DFT results

[DFT-HSE06] Cs2PdH2(001) slab in No. 58, slab thickness = 16.3 Å: calculated minimum direct band gap = 2.355 eV
[HSE06+D3(BJ)] Zr4S5SeTe2 in No. 6, ultrathin sheet, 1 ML: calculated minimum direct band gap = 0.664 eV
[DFT (LDA)] AgInGeO4(100) slab in No. 82, slab thickness = 10.8 Å: calculated minimum direct band gap = 0.908 eV
[HSE12+SOC] LiTlZnSe2(010) slab in No. 12, slab thickness = 8.3 Å: calculated minimum direct band gap = 2.804 eV
[DFT-HSE06] Cd3SnSe4(100) slab in No. 121, slab thickness = 9.4 Å: calculated minimum direct band gap = 0.566 eV
[r2SCAN+D3(BJ)] CdI2-type CaI2 in No. 164: calculated minimum direct band gap = 4.717 eV
[DFT-HSE06] CdSiN2 in I-42d, (110) surface, 13.5 Å film: calculated minimum direct band gap = 2.806 eV
[DFT-HSE06] thortveitite-type Sc2Ge2O7(110) slab, slab thickness = 5.1 Å: calculated minimum direct band gap = 5.600 eV
[DFT (LDA)] CaTi2WO8(010) slab in No. 12, slab thickness = 9.6 Å: calculated minimum direct band gap = 1.949 eV
[vdW-DF2] KGeF2Cl(010) slab in No. 11, slab thickness = 11.7 Å: calculated minimum direct band gap = 3.869 eV
[PBEsol+D3] SrGaAlSe4(101) slab in No. 125, slab thickness = 9.6 Å: calculated minimum direct band gap = 2.032 eV
[EV93] KScTi2O6 in C2/c: calculated minimum direct band gap = 3.629 eV
[DFT-HSE06] SnGeSiO6(11-20) slab in No. 149, slab thickness = 7.2 Å (remark: doubtful: the cells may differ in a second way, such as a distortion that only some of them made, so their differences needn't come from the stated change): calculated minimum direct band gap = 3.747 eV
[TASK] Pb4SnSSe4 in R3m, (11-20) surface, 8.5 Å film: calculated minimum direct band gap = 1.970 eV
[DFT-HSE06] CoCl3 in No. 148: calculated minimum direct band gap = 3.464 eV, directional harmonic mean hole mass ⟨1/m_h*⟩⁻¹ = 1.342 m_e
[HSE06@PBE] CsAgCl2, (001)-oriented slab, thickness ≈ 11 Å: calculated minimum direct band gap = 4.304 eV
[HISS] Sn2GeSe3 in No. 156: calculated minimum direct band gap = 0.463 eV, directional harmonic mean hole mass ⟨1/m_h*⟩⁻¹ = 0.145 m_e
[HSEsol] CdZnO2 in No. 36: calculated minimum direct band gap = 1.272 eV
[DFT-HSE06] Pb3SSe2(010) slab in No. 11, slab thickness = 8.5 Å: calculated minimum direct band gap = 1.909 eV
[HSE06+D3] ZrSe2 in No. 186: calculated minimum direct band gap = 1.853 eV, directional harmonic mean hole mass ⟨1/m_h*⟩⁻¹ = 0.284 m_e [lab value: ZrSe2 (P-3m1): smallest direct gap 1.61 eV]
[r2SCAN+D3(BJ)-ATM] In4AlP3Sb2 in No. 119: calculated minimum direct band gap = 0.686 eV
[HISS] CdSiSb2, (110) film, about 9 Å thick (on the ordered crystal's own axes), with Bi for the outermost Sb: calculated minimum direct band gap = 0.937 eV
[optB88-vdW] Mg2GeSi2O8(001) slab in No. 12, slab thickness = 7.6 Å: calculated minimum direct band gap = 2.230 eV
[DFT-HSE06] Hg2Zn2S3Se(010) slab in No. 8, slab thickness = 6.0 Å: calculated minimum direct band gap = 2.632 eV